O6SnSr2Ti (I4/m, #87) by HSE06 (remark: doubtful: it includes the strain energy of another functional's geometry) => energy of mixing from SrTiO3 and SrSnO3 in the I4/mcm structure 4.542 meV/atom
half-Heusler GePtTi (F-43m, #216), at 12 GPa by PBEsol => volume 16.2 Å³/atom
InSiTe3 (P-31m) by HSE06 => theoretical smallest direct gap 1.289 eV
Br5FrK4 (Immm, #71) by PET-MAD-S 1.6 (machine-learned potential) (remark: without LO-TO splitting) => top optical phonon 133 cm-1
BaO4 (C2/c, #15) by PBEsol => energy of formation -1.14 eV/atom
AlInPb2 (P4/mmm, #123) by PET-MAD-S 1.6 (machine-learned potential) => elastic constant C11 41.79 GPa, elastic constant C12 29.55 GPa, elastic constant C13 29.51 GPa, elastic constant C33 39.28 GPa, elastic constant C44 8.99 GPa
Bi2NOSc4Zr2 (I4/mmm, #139) by r2SCAN (remark: without LO-TO splitting) => top optical phonon 465 cm-1
L12 Fe3Pt (Pm-3m, #221), +3% biaxial strain in the (111) plane by LDA => density of states within about 0.2 eV of the Fermi level 1.250 states/eV per atom, mean Fermi velocity 2.766 10⁵ m/s, spin polarisation near the Fermi level -46.47 %, largest spin moment on one atom 2.650 μB; vs expt.: unstrained Fe3Pt (ordered fcc, Pm-3m): ordered moment 2.7 μB (for Fe)
AgAlS2 (silver aluminium sulfide) (P3m1, #156) by HSE06 => lattice constant a 3.517 Å, lattice constant c 6.853 Å, density 4.500 g/cm³, mean distance to the nearest neighbour 2.411 Å, shortest distance from Al to its first shell of neighbours 2.376 Å, longest distance from Al to its first shell of neighbours 2.460 Å; vs expt.: a = 3.5, c = 6.84 Å (diffraction); AgAlS2 (chalcopyrite, I-42d): density 3.94 g/cm³
HfS3 (hafnium trisulfide) (P2_1/m, #11) by PET-OMat-S+D3(BJ) (machine-learned potential) => lowest optical phonon at the zone centre (negative if imaginary) 66.32 cm⁻¹
C15b MgNi4Y by mBEEF => density of states within about 0.2 eV of the Fermi level 0.651 states/eV per atom
PdAu2Sn4 (R-3m), +3% uniaxial strain along [0001], other dimensions held by PET-MAD-S 1.6 (machine-learned potential) (remark: without LO-TO splitting) => top optical phonon 156 cm-1
NiPSe3 (nickel phosphorus triselenide) (C2/m, #12), +2.4% biaxial strain in the (001) plane by rVV10 (remark: not the ground state; without LO-TO splitting) => top optical phonon 436 cm-1
CSi3 (P-4m2, #115), +1.6% biaxial strain in the (001) plane by M06-SX => theoretical band gap 0.00 eV
P4SiTl2Zn (I-42m, #121) by r2SCAN+SOC => volume 22.7 Å³/atom
BiIn2PdSn (P3m1, #156) by r2SCAN => density of states within about 0.2 eV of the Fermi level 0.435 states/eV per atom